First-principles data

- white tin (Sn), (001) biaxial strain, ε = +1%: PET-MAD-S 1.6 (machine-learned potential) average volume per atom 28.0 Å3/atom; vs lab value: unstrained Sn (I41/amd): volume = 27.05 Å³/atom (diffraction)
- ZrSe2 (P-3m1): LDA average volume per atom 23.3 Å3/atom
- B2S2Te (I41md), at 1.5 GPa: PBEsol average volume per atom 16.0 Å3/atom
- La2CoIn5Ga5 (I-4m2), (100) biaxial strain, ε = -1%: PET-OMat-S (machine-learned potential) average volume per atom 23.6 Å3/atom
- MnB2 (P6/mmm): PBEsol (remark: not the ground state) average volume per atom 7.4 Å3/atom; vs lab value: volume = 7.92 Å³/atom (diffraction)
- AgSnF6 (P-1), (001) biaxial strain, ε = +1.5%: SevenNet-l3i5 (machine-learned potential) (remark: doubtful: it relaxed to a cell whose proportions differ from the given one's by over 8%) average volume per atom 16.7 Å3/atom; vs lab value: unstrained AgSnF6 (P-1): volume = 14.73 Å³/atom (diffraction)
- Au (Im-3m): PBEsol average volume per atom 17.4 Å3/atom; vs lab value: Au (Fm-3m): volume = 16.96 Å³/atom (diffraction)
- BaCl2 (P-62m), -3% strain applied along the [0001] axis: PBE average volume per atom 29.8 Å3/atom; vs lab value: unstrained BaCl2 (Fm-3m): volume = 32.95 Å³/atom (diffraction)
- alpha-quartz SiO2 (P3221): Vashishta (force field) average volume per atom 12.6 Å3/atom; vs lab value: volume = 12.58 Å³/atom (diffraction)
- TaC (P-62m): PBEsol average volume per atom 11.9 Å3/atom; vs lab value: TaC (Fm-3m): volume = 11.04 Å³/atom (diffraction)
- NbMo3N4 (P-6m2), (10-10) biaxial strain, ε = +1%: PET-OMat-S (machine-learned potential) average volume per atom 10.5 Å3/atom
- Pt2Pd3Ge2Sn3 (P3m1), at p = 6 GPa: optB88-vdW average volume per atom 20.2 Å3/atom